According to HSE06, the (100) surface of Rb2RuCl4Br2 (I4/mmm) (14.2 Å film) (remark: doubtful) has a calculated bandgap energy of 1.51 eV.
At the SCAN level, the point defect Nb(Si) in orthorhombic PtSi (site fraction 1/16) (remark: doubtful: it includes the strain energy of another functional's geometry) shows a substitutional energy of 1.17 eV.
According to SCAN+rVV10, the (001) surface of KGaSe2 (C2/c) (5.4 Å film) (remark: doubtful: it includes the strain energy of another functional's geometry) has a surface energy σ of 0.37 J m-2.
According to r²SCAN, the orthorhombic ordered GaP0.4Sb0.6 (100) surface (Imm2) (d_slab = 8.3 Å) has a calculated minimum direct band gap of 1.106 eV. In the lab, GaP0.4Sb0.6 (alloy, zinc blende, F-43m) shows a band gap of 1.04 eV (film, 300 K, spectroscopic ellipsometry).
At the r²SCAN level, monoclinic Al2Se3 (Cm) shows an electron band mass of 0.37 m0.
According to PBEsol+DMFT, cubic Fe3CoSn4 (Im-3m) (remark: not the ground state) has a maximum dynamically screened moment of a d shell in the paramagnetic state of 0.750 μ_B, a max. d-shell μ_inst of 1.815 μ_B and a mass enhancement m*/m of 2.203.
At the PBEsol level, the monoclinic CrP2 (100) surface (C2/m) (d_slab = 17.6 Å) shows a surface energy σ of 1.74 J m-2.
According to r²SCAN, Fe substituting for Co in CoNi3Cu4 (P-4m2) (1 in 4) has a density of states within about 0.4 eV of the Fermi energy of 0.777 states/eV per atom, a spin polarisation near the Fermi level of -55.98 %, a net spin magnetization integrated over the cell of 14.62 μ_B and a maximum local spin moment of 3.213 μ_B.
According to r²SCAN, the orthorhombic SrIrIn2 (001) surface (Cmcm) (d_slab = 16.1 Å) has a surface energy σ of 0.94 J m-2.
According to LDA (VWN), ScNi5Al4 (P4/mmm) has a density of states within about 0.2 eV of the Fermi energy of 0.493 states/eV per atom.
At the AM05 level, the point defect Te(Se) in rhombohedral YScSe2 (R-3m) (site fraction 1/14) (remark: doubtful: it includes the strain energy of another functional's geometry) shows a substitutional energy of 1.08 eV.
At the PBEsol level, MnNiZn4Cd2 (P4/mmm) shows a density of states within about 0.4 eV of the Fermi energy of 0.409 states/eV per atom, a spin polarisation near the Fermi level of -16.22 %, a maximum local spin moment of 3.218 μ_B and an enthalpy of mixing ΔH_mix from the P4/mmm end members MnNiZn6 and MnNiCd6 of 67.78 meV/atom.
At the TASK level, the cubic IrSbTe (001) surface (P2_13) (d_slab = 12.8 Å) shows an E_vac − E_CBM of 4.15 eV.
At the AM05 level, rhombohedral CuNbO3 (R-3) (remark: doubtful) shows a directionally averaged hole effective mass (harmonic mean) of 4.472 m0.
According to rev-vdW-DF2, the tetragonal YScN2 (001) surface (I4_1/amd) (d_slab = 13.9 Å) has an E_vac − E_CBM of 3.46 eV.
According to LDA, a sheet of AsS2 has an E_vac − E_CBM of 4.08 eV.